formula & space group & case & method & remark & result & experiment \\
\hline
cubic B6Eu & Pm-3m & - & DFT-r2SCAN & - & isotropic transverse contraction ratio 0.206; single-crystal elastic constant C11 456 GPa; single-crystal elastic constant C12 10.2 GPa; single-crystal elastic constant C13 10.2 GPa; single-crystal elastic constant C33 456 GPa; single-crystal elastic constant C44 72.8 GPa & C11 415 GPa (single crystal, 200 K, ultrasonic), C12 42 GPa (single crystal, 200 K, ultrasonic), C44 60 GPa (single crystal, 200 K, ultrasonic) \\
CaMn2O4 marokite & - & - & DFT-PBEsol & - & spin magnetic moment μS on the manganese atom 2.96 μ_B & ordered moment 3.6 μB (orthorhombic, for Mn, 4.2 K) \\
trigonal Cs2F6Hf & P-3m1 & - & optB88-vdW & - & volume per atom 19.4 Å³ per atom & volume 19.65 Å³/atom (diffraction) \\
monoclinic AuCl4Rb & C2/c & - & MS2 & - & unit-cell parameter a 12.450 Å; lattice constant b 5.928 Å; cell length c 10.048 Å; lattice angle β 101.36 degrees & b = 5.902 Å (crystal structure determination, on the paper's own axes) \\
B2 FeTi & - & - & optB88-vdW & - & single-crystal elastic constant C33 390 GPa; single-crystal elastic constant C44 72.4 GPa; single-crystal elastic constant C66 72.4 GPa & C44 74.9 GPa (B2 (CsCl type), ultrasonic resonance and velocity) \\
cubic B6Nd & Pm-3m & - & DFT-PBEsol & - & isotropic shear modulus 111 GPa; aggregate Young's modulus 277 GPa; isotropic transverse contraction ratio 0.245; single-crystal elastic constant C11 479 GPa; single-crystal elastic constant C12 32.3 GPa; single-crystal elastic constant C13 32.3 GPa & C11 469 GPa (single crystal, 200 K, ultrasonic), C12 73 GPa (single crystal, 200 K, ultrasonic) \\
monoclinic Mo2S3 & P2_1/m & - & B3LYP & - & E_f -0.72 eV/atom & formation enthalpy -427 kJ/mol (298 K) \\
YAG (Al5O12Y3) & Ia-3d & - & PBE+D3 & - & bulk modulus 177 GPa & bulk modulus 187 GPa (garnet) \\
C1b MnNiSb & - & - & vdW-DF3-opt2 & - & unit-cell parameter a 5.867 Å & a = 5.93 Å (single crystal) \\
monoclinic B3Cd4GdO10 & Cm & - & revPBE & - & volume per atom 12.8 Å³ per atom & volume 12.04 Å³/atom (293 K, diffraction) \\
rock-salt SnTe & Fm-3m & - & SCAN & negative for an imaginary frequency, so the structure is unstable in this method & TO(Γ) frequency -55.3 cm^-1 & zone-centre TO phonon 3.2 meV, or 25.8 cm⁻¹ (rock salt, 4 K) \\
rock-salt CZr & Fm-3m & - & BEEF-vdW & - & calculated electronic band gap 0.00 eV & - \\
tetragonal La5Si3 & I4/mcm & - & r2SCAN0 & - & E_f -0.75 eV/atom & - \\
phenakite-type BeF4Li2 & - & - & PBE0 & - & calculated electronic band gap 10.77 eV & - \\
CsH2PO4 & P21/m & - & r2SCAN+rVV10 & - & calculated smallest direct band-gap energy Eg,dir 6.16 eV & - \\
trigonal Ge3O11Pb5 & P3 & - & r2SCAN0 & - & calculated electronic band gap 4.52 eV & band gap 3.2 eV (single crystal, approximate) \\
OsO4 & C2/c & - & DFT-HSE06 & - & calculated smallest direct band-gap energy Eg,dir 5.19 eV & - \\
KIn(TeO3)2 & Pnma & on the r2SCAN structure & evGW0 & - & calculated electronic band gap 5.26 eV & - \\
monoclinic I6Pb5S2 & C2/m & - & AM05 & - & volume per atom 37.2 Å³ per atom & volume 35.26 Å³/atom (diffraction) \\
B1 FLi & - & - & PET-MAD (a learned potential that was trained on r2SCAN), at its own relaxed structure and not DFT's & - & E_f -3.18 eV/atom & formation enthalpy -610 kJ/mol (298 K) \\
Cs2Ba3(P2O7)2 & P212121 & - & DFT-PBE & - & volume per atom 18.4 Å³ per atom & volume 17.60 Å³/atom (296 K, diffraction) \\
Ni2MnGa & Fm-3m & - & revPBE+D3 & - & volume per atom 11.7 Å³ per atom & - \\
CsLu7Se11 & Cmce & - & BLYP & - & E_f -1.86 eV/atom & - \\
Mg2Pb & Fm-3m & on the r2SCAN structure & HLE17 & - & calculated electronic band gap 0.17 eV & - \\
orthorhombic H4Mg10O18Si3 & Pnn2 & - & DFT-PBEsol & - & isotropic shear modulus 91.7 GPa; aggregate Young's modulus 227 GPa; isotropic transverse contraction ratio 0.238; single-crystal elastic constant C11 266 GPa; single-crystal elastic constant C12 68.4 GPa; single-crystal elastic constant C13 91.4 GPa & H4Mg10O18Si3 (superhydrous B, Pnnm): shear modulus 96.99 GPa (Hill average of single-crystal elastic constants), Poisson's ratio 0.24 (Hill average of single-crystal elastic constants) \\
A15 GeNb3 & Pm-3n & - & revPBE+D3 & - & unit-cell parameter a 5.064 Å & a = 5.166 Å (β-W) \\
orthorhombic BrSSb & Pnma & - & HSE06+D3 & - & volume per atom 25.2 Å³ per atom & volume 26.75 Å³/atom (diffraction) \\
crednerite CuMnO2 & - & - & PBE+U, Reuss's bound, as under hydrostatic pressure & - & bulk modulus 88 GPa & bulk modulus 116 GPa (monoclinic distorted delafossite, powder, synchrotron XRD in diamond anvil cell) \\
CaI2 & P-3m1 & on the r2SCAN+rVV10 structure & G0W0 and the Bethe-Salpeter equation, for the lowest exciton, which may be dark or indirect & estimated for the indirect exciton, with the direct one at 5.93 eV & calculated optical band gap 5.38 eV & band gap 6.0 eV \\
phenacite-type Ge3N4 & - & - & DFT-HSE06 & - & unit-cell parameter a 8.031 Å; cell length c 3.078 Å & a = 8.038, c = 3.074 Å (powder) \\
tetragonal Br5RbSn2 & I4/mcm & - & PBE0 & - & calculated smallest direct band-gap energy Eg,dir 4.01 eV & band gap 3.08 eV (powder, diffuse reflectance) \\
cubic B6Gd & Pm-3m & - & DFT-r2SCAN & - & E_f -0.49 eV/atom & - \\